- tetragonal Hf3Ru2Fe (space group P4/mmm, No. 123): r2SCAN+rVV10 formation energy -0.6 eV per atom
- monoclinic Ag2In2Se3S (space group Pm, No. 6): DFT-r2SCAN mean distance from S to its 4 nearest neighbours 2.461 Å, mean distance from Se to its 4 nearest neighbours 2.678 Å
- 1T-HfSe2, [0001] axis strained uniaxially by +1%: r2SCAN+rVV10 volume 25 Å³ per atom
- Cd2Zn2SeTe3 (space group P3m1): BEEF-vdW volume 32 Å³ per atom
- rhombohedral CaMgTe2 (space group R-3m, No. 166), -3.6% equibiaxial strain in (0001): DFT-r2SCAN energy relative to the unstrained cell 22.53 meV/atom, mean in-plane stress, positive in tension -3.569 GPa
- tetragonal IrIn2 (space group I4/mcm, No. 140): DFT-HSE06 lowest optical phonon at the zone centre (negative if imaginary) 59.32 cm⁻¹
- trigonal Al4N3P (space group P3m1, No. 156), 3 GPa: DFT (LDA) density of states within about 0.2 eV of the Fermi level 0.095 states/eV per atom
- cubic CrCu3Te4 (space group P-43m, No. 215): optB88-vdW density of states within about 0.4 eV of the Fermi level 0.439 states/eV per atom, spin polarisation near the Fermi level 61.41 %, largest spin moment on one atom 1.622 μB
- rhombohedral CdMg3O4 (space group R3m, No. 160): PBEsol+U mean electron effective mass 0.31 electron masses
- orthorhombic V3Mn6Al2Ga (space group Immm, No. 71): r2SCAN+rVV10 (remark: doubtful) net magnetic moment 1.1 μB per atom
- open-framework Si (Si24) (space group Cmcm, No. 63), [010] axis strained uniaxially by +1.6%: SevenNet-l3i5 (machine-learned potential) volume 22 Å³ per atom [experimental value: unstrained Si (Fd-3m): volume 20.02 Å³/atom (298 K, diffraction)]
- anti-K2NiF4-type Ba4Bi2O: AM05 volume 37 Å³ per atom
- trigonal TiAlC2 (space group P3m1, No. 156), at the lattice parameters of WAlC2: DFT-PBEsol (remark: doubtful: two programs disagree under PBEsol) net magnetic moment 0.2 μB per atom
- cubic ScCu4In (space group F-43m, No. 216), [001] axis strained uniaxially by +2.4%: DFT-r2SCAN lowest optical phonon at the zone centre (negative if imaginary) 105.3 cm⁻¹
- MgNiP (space group P-6m2): optB88-vdW lowest optical phonon at the zone centre (negative if imaginary) 204.3 cm⁻¹
- orthorhombic W2AuPd3 (space group Pmm2, No. 25): EAM (force field) volume 16 Å³ per atom
- rhombohedral SrZrO3 (space group R-3, No. 148): rigid-ion Morse (force field) volume 15 Å³ per atom [experimental value: SrZrO3 (Pnma): volume 13.79 Å³/atom (diffraction)]
- monoclinic CdHg2ZnS4 (space group Cm, No. 8): DFT-r2SCAN calculated band gap 0.7 eV
- RuOI2 (space group Immm): optB88-vdW density of states within about 0.2 eV of the Fermi level 0.514 states/eV per atom, mean Fermi velocity 4.974 10⁵ m/s
- orthorhombic Ca2SnO4 (space group Pbam, No. 55): DFT-r2SCAN longest distance from Ca to its first shell of neighbours 2.773 Å
- monoclinic Co2PtNi2 (space group C2/m, No. 12): optB86b-vdW density of states within about 0.2 eV of the Fermi level 1.173 states/eV per atom, spin polarisation near the Fermi level -70.20 %, largest spin moment on one atom 1.689 μB
- SrMoAsO6 (space group P312): DFT-HSE06 density of states within about 0.2 eV of the Fermi level 0.233 states/eV per atom
- orthorhombic VMo (space group Cmmm, No. 65): DFT-r2SCAN electron-phonon coupling constant λ 0.410, electrons' mean free path at 300 K 8.505 nm
- orthorhombic Sr2IrRhN2 (space group Pmmm, No. 47): DFT-PBEsol (remark: without LO-TO splitting) highest zone-center phonon frequency 870 cm⁻¹